Be₂Ga₆Sn₃B₂O₂₀ (P1̄) by HSE06 -> computed direct gap E_g^dir 4.48 eV, mass per unit volume 5.81 g cm⁻³, signed distance to the hull of all other phases (positive above) 53 meV per atom
Li₄CuGa₂ (R3̄m) by r2SCAN -> magnetic moment per atom 0.00 Bohr magnetons per atom
PaOs₂ (P6₃/mmc) by r2SCAN -> mass per unit volume 18.91 g cm⁻³, signed distance to the hull of all other phases (positive above) 12 meV per atom, cohesive energy E_c 7.86 eV/atom, electronic DOS g(E_F) 0.72 per eV per atom
LiBaC₁₂ (P6/mmm), spin-orbit: if heavy by isotropic Eliashberg theory in r2SCAN -> T_c from the isotropic Eliashberg equations using r2SCAN with any SOC correction applied 0.5 K
Ti8N7 (P4/mmm) by r2SCAN -> mass per unit volume 5.30 g cm⁻³, signed distance to the hull of all other phases (positive above) 27 meV per atom, cohesive energy E_c 6.58 eV/atom, electronic DOS g(E_F) 0.45 per eV per atom
LiNb₆C₅O₂ (R3̄m) by r2SCAN -> formation energy -1.15 eV/atom
GaSe (P-6m2) by DD-r2SCANH with spin-orbit coupling -> computed bandgap 1.89 eV; vs measured: band gap 2.01 eV (hexagonal layered, 300 K, photoluminescence)
monoclinic La₂SiO₅ by r2SCAN -> V/N 14.7 Å³/atom
InPb3Bi (Cm) by anisotropic Eliashberg theory in PBEsol, with spin-orbit coupling -> Tc within anisotropic Migdal-Eliashberg theory (SOC included) 6.8 K
Na₂LuS₂ (P3̄m1) by vdW-DF-cx -> mass per unit volume 3.71 g cm⁻³, signed distance to the hull of all other phases (positive above) 49 meV per atom, electronic DOS g(E_F) 0.16 per eV per atom
Hg2SnSiP4 (I-4) by r2SCANh -> ε_∞ 11.84, lowest Γ-point optical vibrational wavenumber 41 1/cm, highest zone-centre vibrational frequency including the LO shift 474 1/cm
Cd₄Te₃S (P3m1) by r2SCAN -> mass per unit volume 5.50 g cm⁻³, signed distance to the hull of all other phases (positive above) 39 meV per atom, cohesive energy E_c 2.34 eV/atom
CaGdTiTaO₇ (Imma), (3 0 1)-oriented surface by r2SCAN -> specific surface energy 1.20 J m-2
Pt₃TiO₈ (R3̄m) by optB86b-vdW -> magnetic moment per atom 0.00 Bohr magnetons per atom
NaNbO2F2 (P21), (100) surface by r2SCAN -> specific surface energy 0.33 J m-2
MgAl₄SiP₆ (P2₁) by r2SCAN -> BTE-calculated LTC along the a axis at 300 K using r2SCAN 39.04 W/m-K, b-axis κ_l at T = 300 K obtained by solving the BTE with the r²SCAN functional 42.36 W/m-K, lattice thermal conductivity along [001] at 300 K obtained by solving the BTE with r2SCAN force constants 39.44 W/m-K, Λ_50 at 300 K (phonon BTE, r2SCAN) 325.8 nm, r2SCAN-BTE orientationally averaged lattice thermal conductivity at 300 K in the isotopically pure limit 40.35 W/m-K, four-phonon (4ph) share of scattering among the phonons responsible for heat transport at 300 K from the Peierls–Boltzmann equation in r2SCAN 6.6 %
Cs₇CuPb₈ (Pa3̄) by r2SCAN+rVV10 -> mass per unit volume 5.90 g cm⁻³, signed distance to the hull of all other phases (positive above) 64 meV per atom, cohesive energy E_c 2.45 eV/atom
AgInSnSe₄ (I4̄) by r2SCAN+rVV10 -> V/N 27.8 Å³/atom
MgGa₂GeP₄ (I4̄2m) by HSE06 -> V/N 21.2 Å³/atom
Bi3S4Cl (C2/m) by r2SCAN, of the electrons alone, at long wavelengths -> optical birefringence 0.793, refractive index n 2.721
Hf₂CrC₃ (P6₃/mmc) by r2SCAN -> magnetic moment per atom 0.00 Bohr magnetons per atom
Ge7Si (P-43m) by r2SCAN -> K_0 75 GPa
ScAlO₃ (C2/m) by r2SCAN -> computed direct gap E_g^dir 4.98 eV
BaCuO₂ (P4/mmm), temperature: 300 by Boltzmann equation in PET-OMat, on a structure that the potential relaxed and DFT didn't -> wave-like tunneling fraction of κ_L at 300 K from the Boltzmann transport equation with a machine learning potential 5.67 %, Γ_4ph/Γ_total of heat-carrying modes (300 K, BTE, ML potential) 7.3 %, thermal-conductivity-weighted median phonon mean free path at 300 K from the BTE with a machine-learning interatomic potential 10.6 nm, phonon thermal conductivity along a at 300 K from the BTE with MLIP force constants 4.02 W/m-K, MLIP-BTE κ_l ∥ b at 300 K 4.02 W/m-K, κ_L along c at 300 K (MLIP-BTE) 2.70 W/m-K
NaNbO₂ (P6₃/mmc), temperature: 300 by Boltzmann equation in r2SCAN -> direction-averaged lattice contribution to the thermal conductivity at 300 K from Boltzmann transport theory at the r2SCAN level 30.94 W/m-K, minimum over directions of the r2SCAN lattice thermal conductivity (LTC) at 300 K 8.78 W/m-K, κ_ph anisotropy (most conductive over least conductive direction) at T = 300 K in r2SCAN 4.8, mean fractional phonon linewidth ⟨Γ/ω⟩ at T = 300 K from r²SCAN 0.9 %, fractional contribution of intermode tunnelling to κ_ph at T = 300 K from the phonon Boltzmann equation in r2SCAN 0.00 %
Ca2TeBr2 (R3m) by HSE06+D3 -> static dielectric constant κ 6.8
W2SeS3 (P-6m2) by HSE06 -> computed direct gap E_g^dir 1.39 eV
CaNd₃Sc₄Te₈ (P3̄m1) by r2SCAN -> V/N 29.1 Å³/atom
Ga₃(SeO₄)₂F₅ (C2/c) by HSE06 -> computed direct gap E_g^dir 5.40 eV, mass per unit volume 4.18 g cm⁻³, signed distance to the hull of all other phases (positive above) 9 meV per atom
TlI₃ (P3̄c1), gap: HSE06, wavelength: 589, thickness: 500 by an independent-particle absorption spectrum (r2SCAN, shifted to HSE06's gap) -> computed optical absorption edge minus bandgap 0.09 eV, refractive index at a wavelength of 589 nm 3.47, Δn at 589 nm 0.132
α-Y₂TiO₅ by r2SCAN -> formation energy -3.74 eV/atom
HfRu₃C (Pm3̄m) by r2SCAN, with independent particles -> extinction coefficient κ of the film at a wavelength of 365 nm 3.82, n (film, λ = 365 nm) 4.66